SnTe₄Zr (Cmc2₁, no. 36)
functional: HSEsol
formation energy: -0.67 eV atom⁻¹

olivine-type Ca₂GeO₄
functional: r2SCAN
average volume per atom: 14.4 A^3/atom
experimental value: volume 14.46 Å³/atom (295 K, diffraction)

V2WCr3 (Cmmm)
functional: r2SCAN
net spin moment: 0.00 Bohr magnetons per atom

face-centered cubic Pd
functional: r2SCAN
theoretical density: 11.80 g/cm³
signed distance to the hull of all other phases (positive above): 0 meV per atom
cohesive energy E_c: 4.10 eV atom⁻¹
D(E_F): 1.38 per eV per atom
experimental value: density 12.02 g/cm³ (at STP), cohesive energy 376 kJ/mol (fcc)

stannite Cu₂SiTe₄Zn (I4̄2m, no. 121), (102) face
functional: r2SCAN
surface energy σ: 0.40 J/m2

Al₂Ge₂Tb (P3̄m1, no. 164)
functional: r2SCAN
r2SCAN resistivity of a square wire of width 8 nm at 300 K, including any spin-orbit correction: 23.1 micro-ohm cm
Drude transport lifetime τ_tr at T = 300 K: 11.5 fs
phonon-limited resistivity at 77 K from the Ziman formula (r2SCAN, including any spin-orbit correction): 3.11 micro-ohm cm
intraband plasma energy at the r2SCAN level: 4.81 eV
(1/ρ)(dρ/dT) of the phonon-limited resistivity at 300 K in r2SCAN with any SOC correction: 0.363 % per K
maximum-to-minimum directional resistivity ratio from r2SCAN with any spin-orbit coupling correction: 8.65

BPt₈Y₂ (Amm2, no. 38)
functional: r2SCAN
net spin moment: 0.00 Bohr magnetons per atom

Sr3FeMoO7 (I4mm)
functional: r2SCAN+U
net spin moment: 0.00 Bohr magnetons per atom